Computed values

Br3 Cs2 I3 Sn1 (Fmm2) by HSE06 => calculated band gap 1.38 eV; vs lab value: Br3 Cs2 I3 Sn1 (cubic, Fm-3m): band gap 1.43 eV
Al2CO (R3m), (11-20) surface, 6.5 Å film by PBEsol => calculated band gap 0.31 eV
Mg3 Se1 Te2 (Immm) by PBE => calculated band gap 0.49 eV
Ag1 Bi1 Br2 Cs1 I4 K1 (I-4m2) by HSE06@PBE => calculated band gap 1.47 eV
S2 Se4 Sn3, sheet by SCAN => calculated band gap 1.21 eV
MnP-type IrSi by PBE => calculated band gap 0.00 eV
Bi1 In5 Sb4 (Imm2), (100) face, 9.3-Å-thick slab by PBEsol => calculated band gap 0.61 eV
Al2 As3 B2 Sb1 (Cm), (010) face, 9.3-Å-thick slab by PBEsol+D3(BJ) => calculated band gap 0.48 eV
epsilon-InSe, sheet, 3-layer stack by HSE06@PBE => calculated band gap 1.37 eV; vs lab value: InSe (P-6m2): optical gap 1.9 eV (film, 2 layers, 300 K, photoluminescence)
stishovite (SiO2) by PBEsol => calculated band gap 5.17 eV; vs lab value: optical gap 8.75 eV (single crystal, 290 K, optical absorption threshold)
rock-salt NaCl (Fm-3m) by PBEsol => calculated band gap 4.99 eV; vs lab value: band gap 9.0 eV (approximate, optical absorption)
In2 S1 Se1 (R3m), sheet, 1-layer by optB88-vdW => calculated band gap 1.65 eV
double perovskite Sr2MgWO6 (I4/m), (100) face, 8.3-Å-thick slab by LDA => calculated band gap 1.68 eV; vs lab value: bulk Sr2MgWO6 (I4/m): optical gap 3.6 eV (onset of absorption, approximate)
Ge1 Pt2 Si1, (001) film, roughly 11 angstroms thick, using the ordered phase's crystallographic axes, outermost silicon atoms replaced by carbon by HSEsol => calculated band gap 0.00 eV
Ga1 In1 O4 Zn1 (R3m), (11-20) face, 6.7-Å-thick slab by PBE => calculated band gap 1.50 eV; vs lab value: bulk Ga1 In1 O4 Zn1 (phase not stated): band gap 3.4 eV
Al2 Rh1 Ru1 (P4/mmm), (110) face, 4.2-Å-thick slab by r2SCAN => calculated band gap 0.00 eV
Cd4 Hg1 Te5 (I-4), (100) face, 15.4-Å-thick slab by RPBE => calculated band gap 0.84 eV; vs lab value: bulk Cd4 Hg1 Te5 (alloy, F-43m): band gap 1.05 eV (300 K, optical transmission)
BaSrBi4O8, sheet by HSEsol => calculated band gap 3.91 eV
F2 H1 Li1 (R-3m) by HSE06@PBE => calculated band gap 10.53 eV
Bi1 Pb1 Rh1 (Ima2) by revPBE => calculated band gap 0.00 eV
Li3 Se3 Tl1 (Pm-3m) by WC => calculated band gap 0.00 eV
Ga2AlSb3 (Imm2) by PBE+D3 => calculated band gap 0.51 eV
Ge1 O4 Si1 (P2_1), (001) face, 21.4-Å-thick slab by HSE06@PBE => calculated band gap 4.46 eV
Bi2 O2 Se1 (I4/mmm) by WC => calculated band gap 0.35 eV
Ga1 In1 S2 (R3m), sheet, 4-layer stack by PBE+D3(BJ) (remark: doubtful) => calculated band gap 0.90 eV
Hf1 O4 Sn1 (P2_1/m), (100) face, 11.3-Å-thick slab by r2SCAN => calculated band gap 2.68 eV
Ge1 Si3 Sn2 (Imm2), (010) face, hydrogen-terminated film, 8.3 Å thick by PBE => calculated band gap 0.69 eV
Al2Cu (P-3m1), (10-10) surface, 4.9 Å film by PBEsol => calculated band gap 0.00 eV; vs lab value: bulk Al2Cu (Al2Cu type, I4/mcm): band gap 0 eV (a metal, no gap)
Ge2 Sb1 Sc1 Se5 (P3m1) by GLLB-SC => calculated band gap 0.99 eV
Ga3BP4 (P-43m) by PBEsol => calculated band gap 1.12 eV
B1 O4 Sb1 (I4_1/amd), (110) face, 6.7-Å-thick slab by HSE06@PBE => calculated band gap 3.29 eV
Ge3SiO8 (C2/m) by r²SCAN+D3(BJ) => calculated band gap 3.31 eV